Simulation summary

With DFT-PBEsol, we obtain for TaW (space group Cmm2) an energy of formation of -0.05 eV per atom.
Calculations on an atomically thin sheet of GeC (space group P6̄m2) (number of layers: 1) with AM05 (remark: doubtful: it includes the strain energy of another functional's geometry) yield an energy of formation of 0.84 eV per atom.
With DFT-r2SCAN, we obtain for ordered Mg₀.₂Cd₀.₈Te (space group I4̄m2) (remark: doubtful: it includes the strain energy of another functional's geometry) an energy of formation of -0.66 eV per atom.
With DFT-PBE, we obtain for Cd₂Hg₂TeSe₃ (space group P3m1) (remark: doubtful: it includes the strain energy of another functional's geometry) an energy of formation of -0.36 eV per atom.
Calculations on Hf₂Sn₂Se₃S₅ (space group Cm) with DFT (LDA) (remark: doubtful: it includes the strain energy of another functional's geometry) yield an energy of formation of -0.95 eV per atom.
Calculations on HfRuTiN3 (space group Imm2) with rev-vdW-DF2 (remark: doubtful: it includes the strain energy of another functional's geometry) yield an energy of formation of -1.19 eV per atom.
Calculations on Bi₂SSeTe (space group R3m) with optB88-vdW (remark: doubtful: it includes the strain energy of another functional's geometry) yield an energy of formation of -0.40 eV per atom.
With PET-MAD-S 1.6+D3(BJ) (machine-learned potential), we obtain for In3Se2S (space group Cm) an energy of formation of -0.70 eV per atom.
With DFT-r2SCAN, we obtain for Cs₂AgBi (space group Cmcm) (remark: doubtful: it includes the strain energy of another functional's geometry) an energy of formation of -0.43 eV per atom.
Calculations on Rb₃B₂Ta₃O₁₂ (space group P6̄2m) with SevenNet-l3i5+D3(BJ) (machine-learned potential) yield an energy of formation of -2.66 eV per atom.
Calculations on B2 HfRu (space group Pm3̄m) with DFT-r2SCAN (remark: doubtful: it includes the strain energy of another functional's geometry) yield an energy of formation of -0.86 eV per atom. Experiment gives HfRu (Pm-3m) a formation enthalpy of -183.6 kJ/mol (calorimetry).
Calculations on Be₂Ge₂As₃P (space group Pm) with DFT-PBE yield an energy of formation of -0.15 eV per atom.